{"formula": "HfMoS4", "case": "two-dimensional crystal, under an in-plane biaxial strain of +2.25%", "xc": "DFT (LDA)", "theoretical electronic band gap [eV]": 0.0}
{"formula": "GeHf5N8", "sg": "Pm", "xc": "PET-MAD-S 1.6 (machine-learned potential)", "mean atomic volume [Å³ per atom]": 15}
{"formula": "Hf2CTe2", "sg": "I4/mmm", "xc": "DFT (LDA)", "remark": "doubtful", "DOS near EF (about ±0.2 eV) [states/eV per atom]": 0.255}
{"formula": "GeSi2O6", "sg": "C2", "case": "-1% uniaxial strain parallel to [100]", "xc": "DFT-PBE", "remark": "doubtful", "harmonic average of the effective mass of holes over crystal directions [m0]": 3.502}
{"formula": "LaLuAl2O6", "sg": "I-42m", "xc": "HSE06@PBE", "theoretical electronic band gap [eV]": 5.6}
{"formula": "SbB3N4", "sg": "Pmm2", "xc": "DFT (LDA)", "ΔEf [eV atom⁻¹]": -0.3}
{"formula": "La2ScAlO6", "sg": "I4/m", "case": "+1% uniaxial strain along [100]", "xc": "DFT-PBEsol", "average electron effective mass [m0]": 0.68}
{"formula": "ordered LuRuGe0.5Si0.5", "sg": "Pmn21", "xc": "DFT-PBE", "ΔEf [eV atom⁻¹]": -0.7}
{"formula": "Rb2KCrF6", "sg": "Fm-3m", "xc": "PET-OMat-S (machine-learned potential)", "mean atomic volume [Å³ per atom]": 18, "lab value": "volume 17.14 Å³/atom (diffraction)"}
{"formula": "NbMoN2", "sg": "P-6m2", "case": "at 7.5 GPa", "xc": "DFT-PBEsol", "DOS near EF (about ±0.2 eV) [states/eV per atom]": 0.423, "avg. Fermi velocity vF [10⁵ m/s]": 5.126}
{"formula": "ordered Hg0.5Zn0.5S0.5Se0.5", "sg": "R3m", "case": "-1.2% uniaxial strain parallel to [0001]", "xc": "PET-OMAD-S (machine-learned potential)", "mean atomic volume [Å³ per atom]": 24}
{"formula": "NaCl-type HfC", "case": "+1.5% uniaxial strain parallel to [001]", "xc": "WC", "DOS near EF (about ±0.2 eV) [states/eV per atom]": 0.145}
{"formula": "PbTaO3", "sg": "Pm-3m", "xc": "SCAN", "ΔEf [eV atom⁻¹]": -2.2}
{"formula": "ilmenite-type ZnTiO3", "xc": "PET-OMat-S (machine-learned potential)", "mean atomic volume [Å³ per atom]": 11}
{"formula": "ordered Sn0.4Ge0.3Si0.3", "sg": "Imm2", "case": "-0.75% uniaxial strain parallel to [001]", "xc": "DFT-PBEsol", "remark": "doubtful", "DOS near EF (about ±0.2 eV) [states/eV per atom]": 0.080}
{"formula": "HfSnSSe3", "sg": "P3m1", "case": "biaxial ε∥ = +3%, (0001) plane", "xc": "HSE06@PBE", "theoretical electronic band gap [eV]": 1.2}